Calculated properties

[DFT-PBE] rock-salt hafnium(III) nitride (space group Fm-3m, no. 225): a-axis lattice constant = 4.548 Å [measured: a = 4.51 Å (cubic, combustion-synthesized powder)]
[vdW-DF3-opt2] calcium magnesium orthosilicate olivine: aggregate shear modulus = 56.8 GPa, polycrystalline Young's modulus E = 145 GPa, ν (polycrystalline) = 0.275, C11 = 151 GPa, C12 = 77.2 GPa, C13 = 60.4 GPa [measured: shear modulus = 55.2 GPa (monticellite (olivine), single crystal, 298 K, isotropic average)]
[r2SCANh] K2FeGe3Se8 (space group P21, no. 4): volume = 29.8 A^3/atom [measured: volume = 28.22 Å³/atom (153 K, diffraction)]
[vdW-DF3-opt2] half-Heusler zirconium nickel stannide: volume = 19.0 A^3/atom [measured: volume = 18.91 Å³/atom (diffraction)]
[DFT (LDA)] L12 ZrRh3 (space group Pm-3m): volume = 14.6 A^3/atom [measured: volume = 14.68 Å³/atom (diffraction)]
[HSE06+D3] α-aluminum(III) oxide (space group R-3c, no. 167): characteristic Debye temperature Θ = 1059 K [measured: Debye temperature = 980 K (sapphire, single crystal, approximate value)]
[BEEF-vdW] Hg3AsS4Cl (space group P63mc, no. 186): volume = 27.7 A^3/atom
[B3LYP] 6H-perovskite Ba3MgSb2O9 (remark: of the electrons alone, at long wavelengths): RI = 1.88, n_max − n_min = 0.0333
[DFT-r2SCAN] vacancy-ordered double perovskite cesium hexabromotellurate(IV): calculated band-gap energy = 2.23 eV [measured: optical gap = 1.9 eV (powder, absorption edge)]
[HSEsol] potassium orthotungstate (space group C2/m, no. 12): volume = 18.0 A^3/atom [measured: volume = 18.36 Å³/atom (diffraction)]
[OFR2] wurtzite zinc monosulfide: aggregate shear modulus = 33.4 GPa, polycrystalline Young's modulus E = 88.0 GPa, ν (polycrystalline) = 0.316, C11 = 125 GPa, C12 = 59.7 GPa, C13 = 49.3 GPa [measured: shear modulus = 33.3 GPa (single crystal), Young's modulus = 87.3 GPa (single crystal), Poisson's ratio = 0.31 (single crystal), C11 = 122 GPa (single crystal, ultrasonic), C12 = 59 GPa (single crystal, ultrasonic), C13 = 50.9 GPa]
[vdW-DF-cx] YCo3B2 (space group P6/mmm, no. 191): formation energy per atom = -0.55 eV per atom